| Compound | Symmetry | System | Method | Remark | Mean atomic volume [A^3/atom] | experiment |
|---|---|---|---|---|---|---|
| ordered In₀.₈Al₀.₂N | Imm2 | - | MS-PBEl | - | 15 | - |
| CsCl₂ | I4/mmm | under uniaxial strain of -1.5% in the [100] direction | r2SCAN | - | 39 | - |
| GdRu2 | Fd-3m | - | MACE-MPA-0 (machine-learned potential) | not the ground state | 18 | - |
| LaFBr₂ | P6₃/mmc | - | PBEsol+D3 | - | 25 | - |
| Sn₄SSeTe₂ | R3̄m | - | HSE06 | - | 29 | - |
| magnesium indium selenide | I4̄2m | - | MACE-MPA-0+D3(BJ) (machine-learned potential) | - | 28 | - |
| LaZr₃ | Pmm2 | - | rev-vdW-DF2 | - | 26 | - |
| TiTaGaC | P-3m1 | -3% biaxial strain in the (0001) plane | GAM | - | 13 | - |
| ZrZnAl₂ | P4/mmm | - | HSE06 | - | 17 | - |
| Li₂TiSe₃ | Imm2 | - | MACE-MPA-0 (machine-learned potential) | - | 26 | - |
| SrCd₂PbTeSe₃ | Pm | - | vdW-DF3-opt1 | - | 31 | - |
| Ga5P4Sb | I-4m2 | - | N12 | - | 21 | - |
| WAl₃ | P4/mmm | - | OFR2 | - | 15 | - |
| CrB-type vanadium monoboride | Cmcm | - | LAK | - | 9 | volume 9.16 Å³/atom (295 K, diffraction) |
| Ba₂RhCu₂ | R3̄m | - | r2SCAN | - | 31 | - |
| ScHf₃C₂S₂ | P3m1 | - | r2SCAN+SOC | - | 15 | - |
| Na2CdS2 | P3m1 | - | PBEsol | - | 22 | - |
| HfAg2In | Fm-3m | - | r2SCAN | - | 19 | - |
| Ga₃ScO₆ | R3̄ | - | MACE-MPA-0 (machine-learned potential) | - | 11 | - |
| RbK₂F₃ | Immm | - | PBEsol | - | 21 | - |
| Ru2GeSi | Fm-3m | - | SCAN+rVV10 | - | 13 | - |
| Cs3TeF | Pm-3m | - | r2SCAN | - | 40 | - |
| LaRhF₆ | R3̄ | - | PBEsol | doubtful | 17 | - |
| delta-cesium lead iodide | Pnma | - | r2SCAN | - | 47 | volume 47.46 Å³/atom (295 K, diffraction) |